Calculated properties

SbNbO4 [Pnna] by DFT-PBEsol → mass per unit volume 5.671 g/cm^3, average nearest-neighbor distance ⟨d_NN⟩ 1.943 Å, a 5.574 Å, lattice constant b 11.82 Å, c 4.956 Å, average nearest-neighbor distance at the 4-coordinate Sb site 2.128 Å; vs observed: SbNbO4 (stibiocolumbite, Pna21): density = 5.68 g/cm³
orthorhombic GeSe, -0.75% [001] uniaxial strain by DFT (LDA) (remark: doubtful: it relaxed to a cell whose proportions differ from the given one's by over 8%) → volume per atom 21 Å³ per atom; vs observed: unstrained GeSe (Pnma): volume = 22.91 Å³/atom (diffraction)
MoRu2Al [Fm-3m] by r²SCAN+SOC → density of electronic states g(E) within roughly 0.2 eV on either side of the Fermi level 0.962 states/eV per atom, average Fermi velocity 2.387 10⁵ m/s
MnZnSb2O7 [C2], -1.6% uniaxial strain along [010] by DFT-r2SCAN → theoretical band gap 0.4 eV
Ti4AlC2Sn [P-6m2], +6.75% shear, axes [11-20] and [0001] by DFT-PBE → density of electronic states g(E) within roughly 0.2 eV on either side of the Fermi level 0.372 states/eV per atom, strain energy per atom 20.91 meV/atom, σ_shear 6.609 GPa
ordered In0.5Al0.5N [Cm], +1.2% [010] uniaxial strain by LAK (remark: doubtful) → harmonic mean of the directional hole effective masses 0.612 m_e
Ca2VFeO5 [Cc] by PBE+U → net spin moment 0.0 μB/atom
TaMoGe2Si2 [Cm] by PET-OMAD-S (machine-learned potential) → volume per atom 15 Å³ per atom